First-principles data

| Formula | Space group | System | Method | Remark | Average volume per atom [Å3/atom] | experiment |
|---|---|---|---|---|---|---|
| Al2Pd3RhTa2 | #107 | - | PBEsol | - | 15 | - |
| ordered Ba0.5Sr0.5Pb2As2 | #10 | - | vdW-DF3-opt1 | - | 31 | - |
| ordered Hg0.25Mg0.75Se0.75Te0.25 | #156 | under biaxial strain of +1.2% in the (11-20) plane | r2SCAN+D3(BJ)-ATM | - | 29 | - |
| AsIn6NP4 | #156 | at p = 2 GPa | HSE06 | - | 24 | - |
| AgY4Zn | #123 | - | WC | - | 25 | - |
| α-Sn | Fd-3m | at 1 GPa | r2SCAN | - | 35 | Sn (Fd-3m) at ambient pressure: volume 34.19 Å³/atom (diffraction) |
| ordered Hg0.5Zn0.5S | #160 | - | HSE06 | - | 23 | - |
| HfSi2O6 | Cm | - | MACE-MPA-0 (machine-learned potential) | - | 10 | - |
| O4PtZr | #109 | - | WC | - | 12 | - |
| 4H-SnS2 | P63mc | - | PET-OMat-S+D3(BJ) (machine-learned potential) | - | 23 | - |
| Al3As5BGa | #160 | under biaxial strain of -1.5% in the (0001) plane | PET-MAD-S 1.6 (machine-learned potential) | - | 21 | - |
| Hg4ZnS5 | I-4m2 | - | optPBE-vdW | - | 26 | - |
| CaMnSe2O8 | C2/m | - | HSE06 | - | 14 | - |
| Au3Cl4Cu | #121 | - | mBEEF | - | 25 | - |
| ordered AlSCl0.5Br0.5 | #8 | under biaxial strain of +2.4% in the (010) plane | rVV10 | - | 26 | - |
| AlGaNP | #156 | - | LDA | - | 15 | - |
| Pd3Sc2Y | #123 | - | rev-vdW-DF2 | - | 19 | - |
| Cu5SeZn | #123 | - | SevenNet-l3i5 (machine-learned potential) | - | 14 | - |
| CaAl2Si2-type As2BaCd2 | - | at p = 1 GPa | LDA | - | 25 | - |
| BaNiSn3 | #107 | under biaxial strain of -2% in the (001) plane | vdW-DF-cx | - | 24 | - |
| ordered MgCd1.5Zn0.5Sc | #115 | - | HSE12s | - | 21 | - |
| chalcopyrite As2CdSn | - | under biaxial strain of -1% in the (100) plane | r2SCAN+rVV10 | - | 28 | - |
| CrB-type BMo | - | under biaxial strain of +1% in the (010) plane | r2SCAN | - | 10 | unstrained BMo (I41/amd): volume 10.23 Å³/atom (diffraction) |
| Fe3Ni | P63/mmc | - | SevenNet-l3i5 (machine-learned potential) | not the ground state | 12 | - |